Simulation summary

compound, symmetry, system, functional, remark, result, observed
FeMoCa2Si2, "P-4m2, tetragonal", at 6 GPa, PBEsol, -, mean density of states in a window of roughly ±0.2 eV centred on EF 0.689 states/eV per atom; spin polarization ratio near the Fermi energy 28.65 %; highest spin moment of any atom 2.024 μ_B, -
Cd2SeTe, "R3m, rhombohedral", -, r2SCAN, -, structural energy difference relative to the R-3m form -138.4 meV/atom, -
ReWS3Se, "P3m1, trigonal", -, HSE06, -, calculated E_gap 0.00 eV, -
W2ZnCdO8, "P2, monoclinic", "+1.6% uniaxial strain along [001], other dimensions held", PBE, -, average nearest-neighbour interatomic distance 1.911 angstrom; shortest bond length from W to its first coordination sphere 1.802 angstrom; longest W–X distance (X = first-shell neighbor) 2.124 angstrom, -
CdMgHF3, "Cmcm, orthorhombic", +1% biaxial strain in the (001) plane, GLLB-SC, -, calculated E_gap 7.07 eV, -
PaIr3, Pm-3m, +2.4% biaxial strain in the (001) plane, r2SCAN, -, mass density 19.47 g/cm3; average nearest-neighbour interatomic distance 2.878 angstrom; shortest bond length from Pa to its first coordination sphere 2.878 angstrom; longest Pa–X distance (X = first-shell neighbor) 2.942 angstrom; out-of-plane strain normal to (001) -2.075 %, -
NiPdCo2, "P21/m, monoclinic", -, optB88-vdW, doubtful: it includes the strain energy of another functional's geometry, E_f 0.08 eV per atom, -
CdF2 (cadmium difluoride), "P3121, trigonal", -, TPSS, -, calculated smallest direct gap 2.455 eV, CdF2 (Fm-3m): smallest direct gap = 8.4 eV
Hf2ZrSe3Te3, P3m1, -, PBE+D3(BJ), -, calculated E_gap 0.00 eV, -
SbVSe4, "P-6m2, hexagonal", -1% biaxial strain in the (0001) plane, LDA, -, magnetic moment per atom 0.15 μB/atom, -
SnS, P63/mmc, -, rVV10, -, bulk modulus 52 GPa, SnS (alpha): bulk modulus = 36.6 GPa
Ti2CaSrO6, "Imm2, orthorhombic", -, PBE, -, mean atomic volume 12.0 Å^3/atom, -
ZnMgO2, "I-42d, tetragonal", -, PET-OMat-S (machine-learned potential), -, Hill-averaged shear modulus GH 45.08 GPa; E_Hill 120.2 GPa; single-crystal elastic constant C11 150.2 GPa; single-crystal elastic constant C12 104.0 GPa; single-crystal elastic constant C13 104.9 GPa; single-crystal elastic constant C33 155.7 GPa, -
ZrS2 (zirconium disulphide), "P21/c, monoclinic", +0.8% biaxial strain in the (010) plane, PBEsol, -, longest S–X distance (X = first-shell neighbor) 2.661 angstrom; out-of-plane strain normal to (010) -0.624 %, -
Mn2LiO3, "C2/c, monoclinic", +2% biaxial strain in the (100) plane, PBEsol, not the ground state, magnetic moment per atom 1.34 μB/atom, -
Sn2TiZrTe8, "P2/m, monoclinic", -, PBE, -, calculated E_gap 0.00 eV, -